monoclinic Hf3 N8 Si3 in Pm
functional: DFT-PBEsol
V/N: 13.3 Å^3/atom

hexagonal C2 Hg1 Pb1 Ti4 in P-6m2
functional: DFT-PBEsol
V/N: 14.8 Å^3/atom

CuAu-ordered Ga2PAs in P-4m2
functional: DFT-r2SCAN
V/N: 21.5 Å^3/atom

Ag9Ga2Sn in P-3m1
functional: DFT-PBEsol
V/N: 17.0 Å^3/atom

hexagonal Al1 Hf1 in P-6m2
functional: DFT-PBE
V/N: 19.7 Å^3/atom

Ni2PdSb4 in C2/m
functional: DFT-PBEsol
V/N: 19.3 Å^3/atom

monoclinic C1 Ge1 Si10 in Cm
functional: GFN1-xTB (tight binding)
V/N: 20.2 Å^3/atom

monoclinic Br2 Cu1 Ga1 I2 in C2/m
functional: vdW-DF-cx
V/N: 27.9 Å^3/atom

CuAu-ordered InGaSb2 in P-4m2
functional: DFT-r2SCAN
V/N: 32.0 Å^3/atom

tetragonal Co1 Fe2 Ni2 in I4/mmm
functional: EAM (force field)
V/N: 11.2 Å^3/atom

α-cristobalite-like CO2 in P41212
functional: PBE+D3
V/N: 7.6 Å^3/atom
measured: CO2 (Pa-3): volume = 14.82 Å³/atom (150 K, diffraction)

triclinic C2 O4 Pb1 in P-1
functional: rev-vdW-DF2
V/N: 13.2 Å^3/atom